LuNbSi [P4/nmm], on the lattice of YNbSi
functional: DFT-r2SCAN
remark: without LO-TO splitting
top zone-centre optical mode: 290 cm-1

InB4N4P [R3m]
functional: DFT-r2SCAN
remark: without LO-TO splitting
top zone-centre optical mode: 1273 cm-1

InAu2ZnGa [P3m1]
functional: DFT-PBEsol
remark: without LO-TO splitting
top zone-centre optical mode: 159 cm-1

rock-salt AlN, -2.4% biaxial strain in the (001) plane
functional: DFT-PBEsol
remark: without LO-TO splitting
top zone-centre optical mode: 561 cm-1
experimental value: AlN (F-43m): highest zone-centre phonon = 646 cm⁻¹ (film, infrared spectroscopic ellipsometry)

Na2TlPSe4 [I-42m], at 2 GPa
functional: PET-OMat-S (machine-learned potential)
remark: without LO-TO splitting
top zone-centre optical mode: 412 cm-1

Y2AsN [P4/mmm], at 10 GPa
functional: DFT-PBEsol
remark: without LO-TO splitting
top zone-centre optical mode: 331 cm-1

InGa2Al3As6 [P3m1], +3% biaxial strain in the (0001) plane
functional: DFT-r2SCAN
remark: without LO-TO splitting
top zone-centre optical mode: 371 cm-1

ordered LaGe0.5Si0.5 [Amm2]
functional: DFT-PBEsol
remark: without LO-TO splitting
top zone-centre optical mode: 263 cm-1